Computed values

With MACE-MPA-0 (machine-learned potential), we obtain for V2Rh3Pt [Cmmm] (+4.5% shear strain between [010] and [001]) an energy relative to the unstrained cell of 10.54 meV/atom and a shear stress of 5.267 GPa. Calculations on L10 NiFe with EAM (force field) yield a volume of 10.3 Å³ per atom. Experimentally, it has a volume of 11.49 Å³/atom (diffraction). Calculations on HfPdAg [I4mm] with rSCAN yield an energy of formation of -0.50 eV per atom. With rMS-RPBEl, we obtain for Zr2TiS2Se4 [P3m1] (remark: doubtful: it includes the strain energy of another functional's geometry) an energy of formation of -1.28 eV per atom. With PBEsol, we obtain for Mg2CdZnTe4 [Cm] an energy of formation of -0.59 eV per atom. Calculations on Ba5Bi2OSe [P4/mmm] with r²SCAN yield an elastic Debye temperature of 186.4 K. With rVV10, we obtain for C4H4P8 [P21/c] a density of states within about 0.4 eV of the Fermi level of 0.185 states/eV per atom. Calculations on InAl5SbAs5 [P3m1] (at 2 GPa) with PBEsol yield a median energy of the optical transitions of 4.004 eV. With PBEsol, we obtain for CaLaCo4As4 [P4/mmm] a volume of 16.2 Å³ per atom. With PBEsol, we obtain for BiF3 [P63/mmc] (at 10 GPa) a volume of 12.0 Å³ per atom. When BiF3 (Fm-3m) at ambient pressure is measured, the volume is 12.10 Å³/atom (295 K, diffraction). With HSE06, we obtain for Pb4GeS4Se [R3m] (on the lattice of Sn4GeS4Se) a theoretical smallest direct gap of 0.627 eV. With PBEsol, we obtain for VTiTaO6 [P42nm] a theoretical band gap of 0.00 eV. Calculations on ScO2 [C2/m] with PBEsol yield a theoretical band gap of 3.40 eV. With HSE06, we obtain for Li4Pb2S5O [Cm] (on the lattice of Li4Ge2S5O) a mean electron mass of 0.38 electron masses. With r²SCAN, we obtain for SrCu2O2 [I41/amd] (+0.5% biaxial strain in the (110) plane) a theoretical band gap of 2.11 eV. Measurements on unstrained SrCu2O2 (I41/amd) find a band gap of 3.3 eV. With PBEsol, we obtain for Na2Mn3Cl8 [R-3m] (spins parallel) a volume of 23.3 Å³ per atom. Experimentally, Na2Mn3Cl8 (R-3m) has a volume of 24.19 Å³/atom (diffraction).